Simulation summary

We ran HSE06 on rhombohedral AuLi3Se2 (#167) and found that its computed band gap is 3.15 eV.

We ran an optimally tuned hybrid on tetragonal BeNaP (#129) and found that its computed band gap is 2.52 eV.

We ran DD-r2SCANH with spin-orbit coupling on rhombohedral BaINSr (#166) and found that its computed band gap is 2.45 eV.

We ran GGA-PBEsol on hexagonal Ca2Pd (#189) and found that its computed band gap is 0.00 eV.

When BaSi3 (P63/mmc) is calculated with r2SCAN+rVV10, the computed band gap is 0.00 eV.

We ran DD-r2SCANH on K3BP2 (C2/c) and found that its computed band gap is 3.22 eV.

When orthorhombic BaN4Sr2U (#42) is calculated with HSE06, the computed band gap is 2.26 eV.

When rhombohedral HgMnS2 (#160) is calculated with r2SCAN+rVV10, the computed band gap is 0.92 eV.

We ran HSE06 on AgNbO2F2 (Pc) and found that its computed band gap is 4.03 eV.

We ran HSE06 on Ca7Mg5Te4O24 (P1) and found that its computed band gap is 5.11 eV.

When Ti2B2O (R-3m) is calculated with r²SCAN, the computed band gap is 0.00 eV.

We ran HSE06 on α-H2LiN and found that its computed band gap is 4.96 eV.

We ran DD-r2SCANH with spin-orbit coupling on orthorhombic Br4ClCs (#63) and found that its computed band gap is 3.95 eV.

When orthorhombic F2MoO6Zr2 (#35) is calculated with r2SCAN+rVV10, the computed band gap is 2.08 eV.

We ran r2SCAN+rVV10 on monoclinic CuMnP2S6 (#5) and found that its computed band gap is 0.22 eV.

When trigonal As2Ge2Te5 (#164) is calculated with GW (G0W0 from r2SCAN), the computed band gap is 0.49 eV.

When rhombohedral As2STe2 (#166) is calculated with vdW-DF-cx, the computed band gap is 0.45 eV.

We ran r²SCAN on trigonal AuSb7Sn (#156) and found that its computed band gap is 0.00 eV.

We ran G0W0 with spin-orbit coupling on monoclinic Cd2O6TeTl2 (#12) and found that its computed band gap is 2.51 eV.

We ran DD-r2SCANH with spin-orbit coupling on tetragonal Cl2MgO2Sr2 (#139) and found that its computed band gap is 6.76 eV.

We ran DD-r2SCANH with spin-orbit coupling on rhombohedral BrCl2Na (#166) and found that its computed band gap is 4.52 eV.

When tetragonal Ba2O3Sr (#139) is calculated with HSE06, the computed band gap is 3.46 eV.

We ran GW (G0W0 from r2SCAN) on cubic ReSSe (#216) (start: r²SCAN) and found that its computed band gap is 1.10 eV. Experiment gives ReSSe (alloy, P-1) an optical gap of 1.39 eV (exciton peak in optical absorption).

We ran r²SCAN on rhombohedral Ag3KNa2P2 (#166) and found that its computed band gap is 0.88 eV.

We ran HSE06 on Na2LiAlH6 (Fm-3m) and found that its computed band gap is 3.83 eV.

When orthorhombic I2N2NbTa (#25) is calculated with r2SCAN+rVV10, the computed band gap is 0.00 eV.

When ZnTe (F-43m) is calculated with DD-r2SCANH with spin-orbit coupling, the computed band gap is 2.20 eV. When it is measured, the band gap is 2.39 eV (2 K).

We ran r²SCAN on orthorhombic Cs2O4Os (#36) and found that its computed band gap is 1.38 eV.

When orthorhombic BaGaH5 (#18) is calculated with HSE06, the computed band gap is 2.98 eV.

We ran r2SCAN+rVV10 on monoclinic Bi2NbO8Ta (#5) and found that its computed band gap is 3.02 eV.

We ran DD-r2SCANH on orthorhombic FH2Li3 (#36) and found that its computed band gap is 7.49 eV.

We ran HSE06 on rhombohedral O12Tl6U (#148) and found that its computed band gap is 1.42 eV.